Calculated properties

Within DFT (PBEsol), Zn2SeTe (space group P3m1) (at 8 GPa) is found to have a lattice parameter a of 3.977 angstrom, a lattice constant c of 6.576 angstrom, a density of 6.220 g/cc and an average nearest-neighbor distance of 2.403 angstrom.
A 2D sheet of Bi2AsSb3Se4Te5 (uniaxial strain εxx = +2.4%, x ∥ shortest lattice vector) was studied in DFT-LDA, where its lattice parameter a equals 4.188 angstrom, its unit-cell parameter b equals 21.20 angstrom, its average nearest-neighbor distance equals 2.873 angstrom, its thickness d from the bottommost to the topmost atom equals 7.022 angstrom, its smallest first-neighbour distance of selenium equals 2.751 angstrom and its largest Se–ligand distance in the first coordination shell equals 3.058 angstrom.
In7P6As (space group R3m) (ε_biax = -0.8% in the (0001) plane) was studied in DFT (PBEsol), where its lattice parameter a equals 4.145 angstrom, its lattice constant c equals 71.99 angstrom, its density equals 4.951 g/cc, its average nearest-neighbor distance equals 2.544 angstrom, its smallest first-neighbour distance of phosphorus equals 2.540 angstrom and its largest P–ligand distance in the first coordination shell equals 2.546 angstrom.
Ga3InO6 (space group R3) was studied in DFT-LDA, where its lattice parameter a equals 5.090 angstrom, its lattice constant c equals 13.56 angstrom, its density equals 6.877 g/cc, its average nearest-neighbor distance equals 1.940 angstrom, its smallest first-neighbour distance of oxygen equals 1.914 angstrom and its largest O–ligand distance in the first coordination shell equals 2.248 angstrom.
Within DFT (PBEsol), Sn3Pb3S5Se (space group Cm) is found to have a lattice parameter a of 13.78 angstrom, a unit-cell parameter b of 4.143 angstrom, a lattice constant c of 11.77 angstrom, a density of 6.676 g/cc, an average nearest-neighbor distance of 2.840 angstrom and a conventional unit-cell parameter β of 115.7 degrees.
Ti2LaKO6 (space group I-42m) was studied in DFT (PBEsol), where its lattice parameter a equals 5.458 angstrom, its lattice constant c equals 7.837 angstrom, its density equals 5.259 g/cc and its average nearest-neighbor distance equals 2.076 angstrom.
W5Mo3N8 (space group C2/m) (-1.2% [001] uniaxial strain) was studied in DFT (PBE), where its lattice parameter a equals 9.927 angstrom, its unit-cell parameter b equals 5.729 angstrom, its lattice constant c equals 5.698 angstrom, its density equals 13.52 g/cc, its average nearest-neighbor distance equals 2.176 angstrom and its smallest first-neighbour distance of nitrogen equals 2.169 angstrom.
Within DFT (PBEsol), Si5GeN8 (space group Pm) (+0.75% [100] uniaxial strain) is found to have a lattice parameter a of 7.736 angstrom, a unit-cell parameter b of 2.936 angstrom, a lattice constant c of 7.697 angstrom, a density of 3.568 g/cc, an average nearest-neighbor distance of 1.743 angstrom and a smallest first-neighbour distance of nitrogen of 1.720 angstrom.
Within DFT-LDA, NbTa4C5 (space group R-3m) is found to have a lattice parameter a of 3.130 angstrom, a lattice constant c of 38.33 angstrom, a density of 13.44 g/cc, an average nearest-neighbor distance of 2.210 angstrom, a smallest first-neighbour distance of carbon of 2.203 angstrom and a largest C–ligand distance in the first coordination shell of 2.221 angstrom.
CrN (chromium nitride) (space group I4/mmm) (at 2.5 GPa) was studied in DFT (PBEsol), where its lattice parameter a equals 2.875 angstrom, its lattice constant c equals 4.047 angstrom, its density equals 6.551 g/cc, its average nearest-neighbor distance equals 2.023 angstrom, its smallest first-neighbour distance of nitrogen equals 2.023 angstrom and its largest N–ligand distance in the first coordination shell equals 2.033 angstrom. Experiment gives CrN (cubic, Fm-3m) at ambient pressure a density of 6.14 g/cm³ (theoretical density).
Within DFT (PBEsol), W2MoN3 (space group P-62c) (ε_biax = +1% in the (11-20) plane) is found to have a lattice parameter a of 4.960 angstrom, a lattice constant c of 5.777 angstrom, a density of 13.76 g/cc and a strain along the (11-20) plane normal of -0.704 %.
GeSi4 (space group Cm) (ε_biax = +1% in the (100) plane) was studied in DFT (PBE), where its lattice parameter a equals 12.96 angstrom, its unit-cell parameter b equals 3.950 angstrom, its lattice constant c equals 9.669 angstrom, its density equals 2.865 g/cc, its average nearest-neighbor distance equals 2.388 angstrom and its smallest first-neighbour distance of germanium equals 2.428 angstrom.
Fe7La3Si2 (space group P63/mmc) was studied in DFT (PBE), where its lattice parameter a equals 5.301 angstrom and its lattice constant c equals 16.07 angstrom.
β-brass (ZnCu) (at 7.5 GPa) was studied in DFT (PBE), where its lattice parameter a equals 2.906 angstrom, its density equals 8.726 g/cc, its average nearest-neighbor distance equals 2.516 angstrom, its smallest first-neighbour distance of zinc equals 2.516 angstrom, its largest Zn–ligand distance in the first coordination shell equals 2.516 angstrom and its change in cell volume equals -5.320 %. In experiments on ZnCu (zhanghengite, Pm-3m) at ambient pressure, the density is 8.32 g/cm³ (calculated from X-ray cell). In experiments on ZnCu (Pm-3m) at ambient pressure, a = 2.958 Å.
Within DFT (PBE), Hf5C2N3 (space group C2/m) (ε_biax = -1.5% in the (001) plane) is found to have a lattice parameter a of 10.59 angstrom, a unit-cell parameter b of 3.193 angstrom, a lattice constant c of 7.970 angstrom, a density of 13.53 g/cc, an average nearest-neighbor distance of 2.256 angstrom and a smallest first-neighbour distance of carbon of 2.246 angstrom.
Ga4Cr (space group Immm) was studied in DFT (PBEsol) (remark: not the ground state; doubtful), where its lattice parameter a equals 4.208 angstrom.
Within DFT (PBE), Rh3W (space group P63/mmc) (ε_biax = +2% in the (0001) plane) is found to have a lattice parameter a of 5.615 angstrom, a lattice constant c of 4.314 angstrom, a density of 13.89 g/cc, an average nearest-neighbor distance of 2.693 angstrom, a smallest first-neighbour distance of tungsten of 2.693 angstrom and a largest W–ligand distance in the first coordination shell of 2.807 angstrom. In the lab, Rh3W (ε', D019 Ni3Sn-type, P63/mmc) shows a = 5.453, c = 4.35 Å.
Mo2WTa3 (space group Amm2) (-2.25% [010] uniaxial strain) was studied in r2SCAN meta-GGA, where its lattice parameter a equals 3.221 angstrom, its unit-cell parameter b equals 4.534 angstrom, its lattice constant c equals 13.66 angstrom, its density equals 15.30 g/cc, its average nearest-neighbor distance equals 2.752 angstrom and its smallest first-neighbour distance of tungsten equals 2.723 angstrom.
AlNiCo (space group I4mm) (-1.5% [110] uniaxial strain) was studied in DFT (PBE), where its lattice parameter a equals 2.799 angstrom, its lattice constant c equals 8.856 angstrom, its density equals 6.923 g/cc, its average nearest-neighbor distance equals 2.457 angstrom, its smallest first-neighbour distance of aluminum equals 2.453 angstrom and its largest Al–ligand distance in the first coordination shell equals 2.467 angstrom.
VTaO5 (space group Cmcm) (at 4 GPa) was studied in r2SCAN meta-GGA, where its lattice parameter a equals 6.898 angstrom, its unit-cell parameter b equals 8.719 angstrom, its lattice constant c equals 6.989 angstrom, its density equals 4.928 g/cc, its average nearest-neighbor distance equals 1.794 angstrom and its smallest first-neighbour distance of oxygen equals 1.739 angstrom.
As3N5 (space group Imm2) (ε_biax = +1.2% in the (100) plane) was studied in r2SCAN meta-GGA, where its lattice parameter a equals 2.838 angstrom, its unit-cell parameter b equals 13.89 angstrom, its lattice constant c equals 4.721 angstrom, its density equals 5.262 g/cc, its average nearest-neighbor distance equals 1.815 angstrom and its smallest first-neighbour distance of arsenic equals 1.745 angstrom.
CdSiSe2 (space group P-6m2) was studied in rev-vdW-DF2, where its lattice parameter a equals 4.394 angstrom, its lattice constant c equals 12.56 angstrom, its density equals 4.718 g/cc, its average nearest-neighbor distance equals 2.532 angstrom, its smallest first-neighbour distance of cadmium equals 2.730 angstrom and its largest Cd–ligand distance in the first coordination shell equals 2.771 angstrom.
Within DFT (PBE), Zr3Mo3Bi2 (space group R32) (-2% biaxial strain in the (0001) plane) is found to have a lattice parameter a of 7.508 angstrom, a lattice constant c of 9.640 angstrom, a density of 10.37 g/cc, an average nearest-neighbor distance of 2.768 angstrom, a smallest first-neighbour distance of bismuth of 2.975 angstrom and a largest Bi–ligand distance in the first coordination shell of 3.038 angstrom.
GeSn2N4 (space group P21/m) (+3% [001] uniaxial strain) was studied in r2SCAN meta-GGA, where its lattice parameter a equals 8.504 angstrom, its unit-cell parameter b equals 3.300 angstrom, its lattice constant c equals 8.873 angstrom, its density equals 5.657 g/cc, its average nearest-neighbor distance equals 1.926 angstrom and its smallest first-neighbour distance of nitrogen equals 1.835 angstrom.
PtNiSi (space group F-43m) was studied in DFT-LDA, where its lattice parameter a equals 5.503 angstrom, its density equals 11.23 g/cc and its average nearest-neighbor distance equals 2.383 angstrom.
Within r2SCAN meta-GGA, Al8ZrBa (space group C2/m) (+3.6% [010] uniaxial strain) is found to have a lattice parameter a of 11.72 angstrom, a unit-cell parameter b of 4.747 angstrom, a lattice constant c of 8.052 angstrom, a density of 3.513 g/cc, an average nearest-neighbor distance of 2.706 angstrom and a smallest first-neighbour distance of aluminum of 2.585 angstrom.
Within DFT (PBE), GaAuGeTe4 (space group C2) is found to have a lattice parameter a of 8.658 angstrom, a unit-cell parameter b of 11.89 angstrom, a lattice constant c of 6.121 angstrom, a density of 6.330 g/cc and an average nearest-neighbor distance of 2.677 angstrom.
SiO2 (space group Cc) (-3% uniaxial strain along [100]) was studied in DFT (PBEsol), where its lattice parameter a equals 4.932 angstrom, its lattice constant c equals 8.446 angstrom, its density equals 2.179 g/cc, its average nearest-neighbor distance equals 1.617 angstrom, its smallest first-neighbour distance of silicon equals 1.614 angstrom and its largest Si–ligand distance in the first coordination shell equals 1.623 angstrom. When SiO2 (Cc) is measured, a = 18.49, b = 4.991 Å (single crystal, single-crystal X-ray diffraction, on the paper's own axes). When unstrained SiO2 (low tridymite (monoclinic), Cc) is measured, the density is 2.27 g/cm³ (293 K).
Within DFT (PBEsol), Ga2PAs (space group P3m1) (at 1.5 GPa) is found to have a lattice parameter a of 3.884 angstrom, a lattice constant c of 6.409 angstrom, a density of 4.866 g/cc, an average nearest-neighbor distance of 2.367 angstrom, a smallest first-neighbour distance of gallium of 2.349 angstrom and a largest Ga–ligand distance in the first coordination shell of 2.439 angstrom.
Within DFT (PBEsol), Ge2STe (space group Cm) is found to have a lattice parameter a of 7.136 angstrom, a unit-cell parameter b of 3.981 angstrom, a lattice constant c of 6.800 angstrom, a density of 5.553 g/cc, an average nearest-neighbor distance of 2.590 angstrom and a conventional unit-cell parameter β of 109.3 degrees.
Within r2SCAN meta-GGA, MoWN2 (space group Cc) (ε_biax = +1.5% in the (010) plane) is found to have a lattice parameter a of 5.826 angstrom, a unit-cell parameter b of 9.912 angstrom, a lattice constant c of 5.744 angstrom, a density of 12.33 g/cc, an average nearest-neighbor distance of 2.163 angstrom and a smallest first-neighbour distance of molybdenum of 2.141 angstrom.
Within r2SCAN meta-GGA, Pt2Si (space group P63/mmc) (at 20 GPa) is found to have a lattice parameter a of 4.062 angstrom, a lattice constant c of 5.716 angstrom, a density of 17.00 g/cc and an average nearest-neighbor distance of 2.479 angstrom. Measurements on Pt2Si (I4/mmm) at ambient pressure find a density of 16.268 g/cm³ (X-ray).